Calculated properties

Within DFT (r2SCAN), Sc5Ni4Ir (P4/mmm) (remark: metallic, and in good metals electrons carry most of the heat) is found to have a K/μ of 2.32, a longitudinal wave speed c_L of 5.40 km/s, a transverse speed of sound of 2.83 km/s, a mean sound speed of 3.16 km/s, a Debye characteristic temperature of 375 K and a minimal lattice thermal conductivity (k_min) of 0.98 W m⁻¹ K⁻¹. Within DFT (r2SCAN), NdTaO4 (C2/c) is found to have a K/μ of 2.19, a longitudinal wave speed c_L of 5.43 km/s, a transverse speed of sound of 2.89 km/s, a mean sound speed of 3.23 km/s, a Debye characteristic temperature of 406 K and a minimal lattice thermal conductivity (k_min) of 1.1 W m⁻¹ K⁻¹. Within r²SCAN+U, Mg4VO5 (I4/m) is found to have a K/μ of 1.33, a longitudinal wave speed c_L of 9.26 km/s, a transverse speed of sound of 5.68 km/s, a mean sound speed of 6.27 km/s, a Debye characteristic temperature of 882 K and a minimal lattice thermal conductivity (k_min) of 2.6 W m⁻¹ K⁻¹. Zr3SnO8 (P-43m) was studied in DFT (r2SCAN), where its K/μ equals 4.98, its longitudinal wave speed c_L equals 6.66 km/s, its transverse speed of sound equals 2.65 km/s, its mean sound speed equals 3.00 km/s, its Debye characteristic temperature equals 399 K and its minimal lattice thermal conductivity (k_min) equals 1.3 W m⁻¹ K⁻¹. Within DFT (r2SCAN), ZrRuZn4 (F-43m) is found to have a K/μ of 1.71, a longitudinal wave speed c_L of 5.62 km/s, a transverse speed of sound of 3.22 km/s, a mean sound speed of 3.58 km/s, a Debye characteristic temperature of 438 K and a minimal lattice thermal conductivity (k_min) of 1.1 W m⁻¹ K⁻¹. Within DFT (r2SCAN), Y2NbC2 (C2/c) (remark: metallic, and in good metals electrons carry most of the heat) is found to have a K/μ of 1.40, a longitudinal wave speed c_L of 6.42 km/s, a transverse speed of sound of 3.89 km/s, a mean sound speed of 4.30 km/s, a Debye characteristic temperature of 493 K and a minimal lattice thermal conductivity (k_min) of 1.2 W m⁻¹ K⁻¹. LaYPdAu (Amm2) was studied in DFT (r2SCAN) (remark: metallic, and in good metals electrons carry most of the heat), where its K/μ equals 3.31, its longitudinal wave speed c_L equals 3.54 km/s, its transverse speed of sound equals 1.64 km/s, its mean sound speed equals 1.85 km/s, its Debye characteristic temperature equals 189 K and its minimal lattice thermal conductivity (k_min) equals 0.44 W m⁻¹ K⁻¹. elpasolite-type K2LiFeF6 (Fm-3m) was studied in r²SCAN+U, where its K/μ equals 1.80, its longitudinal wave speed c_L equals 5.36 km/s, its transverse speed of sound equals 3.03 km/s, its mean sound speed equals 3.37 km/s, its Debye characteristic temperature equals 429 K and its minimal lattice thermal conductivity (k_min) equals 1.2 W m⁻¹ K⁻¹. Within DFT (r2SCAN), La2SiP4 (P21/m) (remark: metallic, and in good metals electrons carry most of the heat) is found to have a K/μ of 1.84, a longitudinal wave speed c_L of 4.88 km/s, a transverse speed of sound of 2.74 km/s, a mean sound speed of 3.05 km/s, a Debye characteristic temperature of 319 K and a minimal lattice thermal conductivity (k_min) of 0.71 W m⁻¹ K⁻¹. YCl3 (C2/m) was studied in r²SCAN+rVV10, where its K/μ equals 2.06, its longitudinal wave speed c_L equals 2.80 km/s, its transverse speed of sound equals 1.52 km/s, its mean sound speed equals 1.70 km/s, its Debye characteristic temperature equals 163 K and its minimal lattice thermal conductivity (k_min) equals 0.34 W m⁻¹ K⁻¹. Ti2MnIr2PdAl2 (P-4m2) was studied in DFT (r2SCAN) (remark: metallic, and in good metals electrons carry most of the heat), where its K/μ equals 2.19, its longitudinal wave speed c_L equals 5.82 km/s, its transverse speed of sound equals 3.10 km/s, its mean sound speed equals 3.46 km/s, its Debye characteristic temperature equals 429 K and its minimal lattice thermal conductivity (k_min) equals 1.2 W m⁻¹ K⁻¹. Within DFT (r2SCAN), CaAl5 (P6/mmm) (remark: metallic, and in good metals electrons carry most of the heat) is found to have a K/μ of 2.07, a longitudinal wave speed c_L of 6.68 km/s, a transverse speed of sound of 3.62 km/s, a mean sound speed of 4.04 km/s, a Debye characteristic temperature of 446 K and a minimal lattice thermal conductivity (k_min) of 1.1 W m⁻¹ K⁻¹. Cu2S (R-3m) was studied in DFT (r2SCAN), where its K/μ equals 2.04, its longitudinal wave speed c_L equals 2.99 km/s, its transverse speed of sound equals 1.63 km/s, its mean sound speed equals 1.81 km/s, its Debye characteristic temperature equals 199 K and its minimal lattice thermal conductivity (k_min) equals 0.47 W m⁻¹ K⁻¹. In the lab, Cu2S (phase not stated) shows a Debye temperature of 145 K. FeRh4Ir4 (I4/mmm) was studied in DFT (r2SCAN) (remark: metallic, and in good metals electrons carry most of the heat), where its K/μ equals 1.77, its longitudinal wave speed c_L equals 5.67 km/s, its transverse speed of sound equals 3.22 km/s, its mean sound speed equals 3.58 km/s, its Debye characteristic temperature equals 444 K and its minimal lattice thermal conductivity (k_min) equals 1.2 W m⁻¹ K⁻¹. Within r²SCAN+rVV10, ordered ZrSe0.5S1.5 (C2/m) is found to have a K/μ of 1.89, a longitudinal wave speed c_L of 3.78 km/s, a transverse speed of sound of 2.10 km/s, a mean sound speed of 2.34 km/s, a Debye characteristic temperature of 241 K and a minimal lattice thermal conductivity (k_min) of 0.53 W m⁻¹ K⁻¹. ScMg2Pt9 (P4/mmm) was studied in DFT (r2SCAN) (remark: metallic, and in good metals electrons carry most of the heat), where its K/μ equals 2.32, its longitudinal wave speed c_L equals 4.45 km/s, its transverse speed of sound equals 2.33 km/s, its mean sound speed equals 2.61 km/s, its Debye characteristic temperature equals 312 K and its minimal lattice thermal conductivity (k_min) equals 0.82 W m⁻¹ K⁻¹. brucite (Mg(OH)2) was studied in r²SCAN+rVV10, where its K/μ equals 1.33, its longitudinal wave speed c_L equals 7.02 km/s, its transverse speed of sound equals 4.30 km/s, its mean sound speed equals 4.75 km/s, its Debye characteristic temperature equals 711 K and its minimal lattice thermal conductivity (k_min) equals 2.2 W m⁻¹ K⁻¹. In the lab, Mg(OH)2 (P-3m1) shows a longitudinal speed of sound of 6.054 km/s (Brillouin elastic constants) and a transverse speed of sound of 3.749 km/s (Brillouin elastic constants). Within DFT (r2SCAN), Ba2CaPt7Al2 (R-3m) (remark: metallic, and in good metals electrons carry most of the heat) is found to have a K/μ of 2.55, a longitudinal wave speed c_L of 3.81 km/s, a transverse speed of sound of 1.94 km/s, a mean sound speed of 2.17 km/s, a Debye characteristic temperature of 239 K and a minimal lattice thermal conductivity (k_min) of 0.59 W m⁻¹ K⁻¹. Within DFT (r2SCAN), La2Ru2GaSn (Cm) (remark: metallic, and in good metals electrons carry most of the heat) is found to have a K/μ of 2.05, a longitudinal wave speed c_L of 3.86 km/s, a transverse speed of sound of 2.10 km/s, a mean sound speed of 2.34 km/s, a Debye characteristic temperature of 245 K and a minimal lattice thermal conductivity (k_min) of 0.56 W m⁻¹ K⁻¹. Within DFT (r2SCAN), Zr3NbFe8 (R3m) (remark: metallic, and in good metals electrons carry most of the heat) is found to have a K/μ of 1.64, a longitudinal wave speed c_L of 5.80 km/s, a transverse speed of sound of 3.36 km/s, a mean sound speed of 3.73 km/s, a Debye characteristic temperature of 455 K and a minimal lattice thermal conductivity (k_min) of 1.2 W m⁻¹ K⁻¹. Within DFT (r2SCAN), Ba3Zr2O7 (I4/mmm) is found to have a K/μ of 1.85, a longitudinal wave speed c_L of 6.08 km/s, a transverse speed of sound of 3.41 km/s, a mean sound speed of 3.79 km/s, a Debye characteristic temperature of 447 K and a minimal lattice thermal conductivity (k_min) of 1.1 W m⁻¹ K⁻¹. Within DFT (r2SCAN), NbNiP (Pnma) (remark: metallic, and in good metals electrons carry most of the heat) is found to have a K/μ of 2.23, a longitudinal wave speed c_L of 6.90 km/s, a transverse speed of sound of 3.66 km/s, a mean sound speed of 4.09 km/s, a Debye characteristic temperature of 519 K and a minimal lattice thermal conductivity (k_min) of 1.4 W m⁻¹ K⁻¹. Zr6FePt2 (Amm2) was studied in DFT (r2SCAN) (remark: metallic, and in good metals electrons carry most of the heat), where its K/μ equals 3.92, its longitudinal wave speed c_L equals 4.39 km/s, its transverse speed of sound equals 1.92 km/s, its mean sound speed equals 2.16 km/s, its Debye characteristic temperature equals 239 K and its minimal lattice thermal conductivity (k_min) equals 0.63 W m⁻¹ K⁻¹. Sr3Fe2SnO9 (P-3m1) was studied in r²SCAN+U (remark: metallic, and in good metals electrons carry most of the heat), where its K/μ equals 1.67, its longitudinal wave speed c_L equals 7.02 km/s, its transverse speed of sound equals 4.05 km/s, its mean sound speed equals 4.49 km/s, its Debye characteristic temperature equals 583 K and its minimal lattice thermal conductivity (k_min) equals 1.6 W m⁻¹ K⁻¹. Within DFT (r2SCAN), Co2Pt (Cmcm) (remark: metallic, and in good metals electrons carry most of the heat) is found to have a K/μ of 2.66, a longitudinal wave speed c_L of 4.99 km/s, a transverse speed of sound of 2.50 km/s, a mean sound speed of 2.80 km/s, a Debye characteristic temperature of 360 K and a minimal lattice thermal conductivity (k_min) of 1.0 W m⁻¹ K⁻¹. Within DFT (r2SCAN), Ag4CdGe2S7 (Cc) is found to have a K/μ of 3.59, a longitudinal wave speed c_L of 3.90 km/s, a transverse speed of sound of 1.76 km/s, a mean sound speed of 1.98 km/s, a Debye characteristic temperature of 209 K and a minimal lattice thermal conductivity (k_min) of 0.52 W m⁻¹ K⁻¹. Ca4BiSbS (I4mm) was studied in r²SCAN+rVV10, where its K/μ equals 1.60, its longitudinal wave speed c_L equals 4.42 km/s, its transverse speed of sound equals 2.58 km/s, its mean sound speed equals 2.86 km/s, its Debye characteristic temperature equals 271 K and its minimal lattice thermal conductivity (k_min) equals 0.54 W m⁻¹ K⁻¹. Na2MnGe2Se6 (I4/mcm) was studied in r²SCAN+rVV10, where its K/μ equals 1.88, its longitudinal wave speed c_L equals 2.95 km/s, its transverse speed of sound equals 1.65 km/s, its mean sound speed equals 1.83 km/s, its Debye characteristic temperature equals 185 K and its minimal lattice thermal conductivity (k_min) equals 0.40 W m⁻¹ K⁻¹. ZnCrRhO4 (Imma) was studied in r²SCAN+U, where its K/μ equals 2.98, its longitudinal wave speed c_L equals 6.77 km/s, its transverse speed of sound equals 3.26 km/s, its mean sound speed equals 3.66 km/s, its Debye characteristic temperature equals 496 K and its minimal lattice thermal conductivity (k_min) equals 1.5 W m⁻¹ K⁻¹. Within r²SCAN+rVV10, Rb3Cd2Cl7 (I4/mmm) is found to have a K/μ of 2.56, a longitudinal wave speed c_L of 3.56 km/s, a transverse speed of sound of 1.80 km/s, a mean sound speed of 2.02 km/s, a Debye characteristic temperature of 195 K and a minimal lattice thermal conductivity (k_min) of 0.42 W m⁻¹ K⁻¹. C8H8CuN2O6 (P21/c) was studied in r²SCAN+rVV10, where its K/μ equals 1.40, its longitudinal wave speed c_L equals 3.83 km/s, its transverse speed of sound equals 2.32 km/s, its mean sound speed equals 2.56 km/s, its Debye characteristic temperature equals 357 K and its minimal lattice thermal conductivity (k_min) equals 1.0 W m⁻¹ K⁻¹. BaSr2MnS4 (Cmcm) was studied in r²SCAN+rVV10, where its K/μ equals 1.95, its longitudinal wave speed c_L equals 4.68 km/s, its transverse speed of sound equals 2.58 km/s, its mean sound speed equals 2.87 km/s, its Debye characteristic temperature equals 286 K and its minimal lattice thermal conductivity (k_min) equals 0.61 W m⁻¹ K⁻¹.